{"compound": "rock-salt scandium mononitride", "space_group": "Fm-3m", "method": "DFT (LDA)", "remark": "without LO-TO splitting", "highest zone-center phonon frequency [cm-1]": 318, "experimental value": "ScN (Fm-3m): highest zone-centre phonon 340.7 cm⁻¹ (film, spectroscopic ellipsometry)"}
{"compound": "titanium(II) sulfide", "space_group": "P-6m2", "system": "under uniaxial strain of -1% in the [0001] direction", "method": "PET-OMAD-S (machine-learned potential)", "remark": "without LO-TO splitting", "highest zone-center phonon frequency [cm-1]": 396}
{"compound": "dimagnesium silicate", "space_group": "P-3m1", "system": "biaxially strained by +1.5% in the (10-10) plane", "method": "DFT-PBEsol", "remark": "without LO-TO splitting", "highest zone-center phonon frequency [cm-1]": 932, "experimental value": "unstrained Mg2SiO4 (Fd-3m): highest zone-centre phonon 834 cm⁻¹ (Raman)"}
{"compound": "GaAlN2", "space_group": "R3m", "system": "biaxially strained by +3% in the (11-20) plane", "method": "PET-MAD-S 1.6 (machine-learned potential)", "remark": "without LO-TO splitting", "highest zone-center phonon frequency [cm-1]": 674}
{"compound": "awaruite (Ni3Fe)", "system": "at a pressure of 2.5 GPa", "method": "MACE-MPA-0 (machine-learned potential)", "remark": "without LO-TO splitting", "highest zone-center phonon frequency [cm-1]": 276}
{"compound": "rock-salt SrS", "space_group": "Fm-3m", "system": "+1% uniaxial strain along [001]", "method": "DFT-r2SCAN", "remark": "without LO-TO splitting", "highest zone-center phonon frequency [cm-1]": 187, "experimental value": "unstrained SrS (Fm-3m): zone-centre TO phonon 185 cm⁻¹"}
{"compound": "Ba2IrO4", "space_group": "I4/mmm", "system": "under uniaxial strain of +1.5% in the [100] direction", "method": "DFT (LDA)", "remark": "without LO-TO splitting", "highest zone-center phonon frequency [cm-1]": 656}
{"compound": "nickel diantimonide", "space_group": "Pnnm", "system": "+1.6% biaxial strain parallel to (010), zero out-of-plane strain", "method": "PET-MAD-S 1.6 (machine-learned potential)", "remark": "without LO-TO splitting", "highest zone-center phonon frequency [cm-1]": 226}
{"compound": "germanium monoselenide", "system": "nanosheet, uniaxial strain of +2.4% parallel to the shortest primitive vector", "method": "DFT (LDA)", "remark": "without LO-TO splitting", "highest zone-center phonon frequency [cm-1]": 238}
{"compound": "Ga2Al4SbAs5", "space_group": "P3m1", "method": "GFN1-xTB (tight binding)", "remark": "without LO-TO splitting", "highest zone-center phonon frequency [cm-1]": 397}
{"compound": "dolomite CaMgC2O6", "space_group": "R-3", "system": "-3.6% biaxial strain parallel to (0001), zero out-of-plane strain", "method": "DFT-PBEsol", "remark": "without LO-TO splitting", "highest zone-center phonon frequency [cm-1]": 1490, "experimental value": "unstrained CaMgC2O6 (R-3): highest zone-centre phonon 1441 cm⁻¹ (295 K, Raman)"}
{"compound": "ZnV2Se4", "space_group": "Fd-3m", "method": "MACE-MPA-0 (machine-learned potential)", "remark": "without LO-TO splitting", "highest zone-center phonon frequency [cm-1]": 235}
{"compound": "Ti3Mn", "space_group": "Pm-3m", "method": "DFT-PBEsol", "remark": "without LO-TO splitting", "highest zone-center phonon frequency [cm-1]": 294}
{"compound": "InAlO3", "space_group": "Cm", "method": "MACE-MPA-0 (machine-learned potential)", "remark": "without LO-TO splitting", "highest zone-center phonon frequency [cm-1]": 690}
{"compound": "SiGeO4", "space_group": "Cmmm", "method": "DFT-PBEsol", "remark": "without LO-TO splitting", "highest zone-center phonon frequency [cm-1]": 870}
{"compound": "NaBaLaTeO6", "space_group": "F-43m", "method": "DFT-PBE", "remark": "without LO-TO splitting", "highest zone-center phonon frequency [cm-1]": 722}
{"compound": "In2PAs", "space_group": "P-4m2", "system": "+3% biaxial strain in the (001) plane", "method": "LAK", "remark": "without LO-TO splitting", "highest zone-center phonon frequency [cm-1]": 278}
{"compound": "Hf2NbCr2N5", "space_group": "R3m", "method": "MACE-MPA-0 (machine-learned potential)", "remark": "without LO-TO splitting", "highest zone-center phonon frequency [cm-1]": 480}
{"compound": "Sc3AlN4", "space_group": "Cmmm", "system": "biaxially strained by -0.8% in the (001) plane", "method": "PET-OMAD-S (machine-learned potential)", "remark": "without LO-TO splitting", "highest zone-center phonon frequency [cm-1]": 715}
{"compound": "Mg3CdO4", "space_group": "Pm-3m", "method": "DFT-PBE", "remark": "without LO-TO splitting", "highest zone-center phonon frequency [cm-1]": 552}
{"compound": "Zn2SnGeO6", "space_group": "R3", "method": "rigid-ion Morse (force field)", "remark": "without LO-TO splitting", "highest zone-center phonon frequency [cm-1]": 842}
{"compound": "Ni3Cu5", "space_group": "P2/m", "method": "EAM (force field)", "remark": "without LO-TO splitting", "highest zone-center phonon frequency [cm-1]": 275}
{"compound": "fluorite-type nickel disilicide", "system": "under uniaxial strain of +1.2% in the [001] direction", "method": "GFN1-xTB (tight binding)", "remark": "without LO-TO splitting", "highest zone-center phonon frequency [cm-1]": 195}
{"compound": "SnHfS2Se2", "space_group": "P2/m", "method": "rev-vdW-DF2", "remark": "without LO-TO splitting", "highest zone-center phonon frequency [cm-1]": 292}
{"compound": "MgZn5Se6", "space_group": "R3", "method": "MACE-MPA-0 (machine-learned potential)", "remark": "without LO-TO splitting", "highest zone-center phonon frequency [cm-1]": 267}
{"compound": "RbNaMgF4", "space_group": "P4/mmm", "method": "DFT-PBEsol", "remark": "without LO-TO splitting", "highest zone-center phonon frequency [cm-1]": 519}
{"compound": "Cd3SnTe4", "space_group": "P4/mmm", "method": "PET-OMAD-S (machine-learned potential)", "remark": "without LO-TO splitting", "highest zone-center phonon frequency [cm-1]": 127}
{"compound": "GeSi3", "space_group": "R3m", "system": "at a pressure of 1.5 GPa", "method": "PET-OMAD-S (machine-learned potential)", "remark": "without LO-TO splitting", "highest zone-center phonon frequency [cm-1]": 498, "experimental value": "Si0.75Ge0.25 (diamond-type random alloy, Fd-3m): highest zone-centre phonon 502 cm⁻¹ (film, 300 K, Raman scattering)"}
{"compound": "WMoTe4", "system": "nanosheet", "method": "DFT-PBE", "remark": "without LO-TO splitting", "highest zone-center phonon frequency [cm-1]": 273}
{"compound": "Sc3AlGaN5", "space_group": "Cm", "method": "PET-OMat-S (machine-learned potential)", "remark": "without LO-TO splitting", "highest zone-center phonon frequency [cm-1]": 688}
{"compound": "GeSi5", "space_group": "Pmma", "system": "at 4.5 GPa", "method": "DFT-PBE", "remark": "without LO-TO splitting", "highest zone-center phonon frequency [cm-1]": 518}
{"compound": "InGaSb2", "space_group": "P3m1", "system": "under uniaxial strain of -2% in the [11-20] direction", "method": "DFT-PBEsol", "remark": "without LO-TO splitting", "highest zone-center phonon frequency [cm-1]": 208}